compound  symmetry  system  functional  result  observed
NiPdAu2In  P3m1  -  PET-OMat-S (machine-learned potential)  C<sub>44</sub> 27.63 GPa; highest Gamma-point phonon wavenumber of the calculated cell 209.1 cm^-1; Voigt-Reuss-Hill Poisson ratio ν<sub>VRH</sub> 0.413; speed of sound (longitudinal, polycrystalline) 3.454 km/s; transverse wave speed c<sub>T</sub> in a polycrystalline solid 1.330 km/s; elastic Debye temperature θ<sub>D</sub> 170.6 K  -
Tl4O5Te  I4/m  -  SevenNet-l3i5 (machine-learned potential)  C<sub>44</sub> 9.98 GPa; Voigt-Reuss-Hill Poisson ratio ν<sub>VRH</sub> 0.263; speed of sound (longitudinal, polycrystalline) 1.878 km/s; transverse wave speed c<sub>T</sub> in a polycrystalline solid 1.065 km/s; elastic Debye temperature θ<sub>D</sub> 128.2 K  -
Ir<sub>2</sub>CoNiAl<sub>4</sub>  P4/mmm, no. 123  -  MACE-MPA-0 (machine-learned potential)  C<sub>44</sub> 120.2 GPa; Voigt-Reuss-Hill Poisson ratio ν<sub>VRH</sub> 0.296; speed of sound (longitudinal, polycrystalline) 5.937 km/s; transverse wave speed c<sub>T</sub> in a polycrystalline solid 3.198 km/s; elastic Debye temperature θ<sub>D</sub> 454.3 K  -
CdAc<sub>2</sub>O<sub>4</sub>  I4/mmm, no. 139  in the MgAc<sub>2</sub>O<sub>4</sub> lattice  SevenNet-0 (machine-learned potential)  C<sub>44</sub> 32.88 GPa; Voigt-Reuss-Hill Poisson ratio ν<sub>VRH</sub> 0.367; speed of sound (longitudinal, polycrystalline) 4.899 km/s; transverse wave speed c<sub>T</sub> in a polycrystalline solid 2.245 km/s; elastic Debye temperature θ<sub>D</sub> 305.4 K  -
MgCdCu<sub>3</sub>Ga  P6<sub>3</sub>mc, no. 186  -  PET-OMAD-S (machine-learned potential)  C<sub>44</sub> 43.46 GPa; Voigt-Reuss-Hill Poisson ratio ν<sub>VRH</sub> 0.282; speed of sound (longitudinal, polycrystalline) 4.639 km/s; transverse wave speed c<sub>T</sub> in a polycrystalline solid 2.555 km/s; elastic Debye temperature θ<sub>D</sub> 348.6 K  -
PuMg<sub>2</sub>  Fd-3m, no. 227  -  LDA  C<sub>44</sub> 15.54 GPa; maximum local spin moment 5.382 μ_B; Voigt-Reuss-Hill Poisson ratio ν<sub>VRH</sub> 0.296; speed of sound (longitudinal, polycrystalline) 3.140 km/s; transverse wave speed c<sub>T</sub> in a polycrystalline solid 1.691 km/s; elastic Debye temperature θ<sub>D</sub> 196.6 K  -
MgV<sub>2</sub>O<sub>4</sub>  Fd-3m, no. 227  in the MgCo<sub>2</sub>O<sub>4</sub> lattice  PBEsol  C<sub>44</sub> 45.10 GPa; maximum local spin moment 1.373 μ_B; Voigt-Reuss-Hill Poisson ratio ν<sub>VRH</sub> 0.454  MgV2O4 (Fd-3m): ordered moment 0.47 μB (for V, the component along c, at a low temperature, by neutron diffraction, on a single crystal)
AgIn3As2S2  P-4m2  -  PBEsol  C<sub>44</sub> 25.14 GPa; Voigt-Reuss-Hill Poisson ratio ν<sub>VRH</sub> 0.349; speed of sound (longitudinal, polycrystalline) 4.024 km/s; transverse wave speed c<sub>T</sub> in a polycrystalline solid 1.937 km/s; elastic Debye temperature θ<sub>D</sub> 219.1 K  -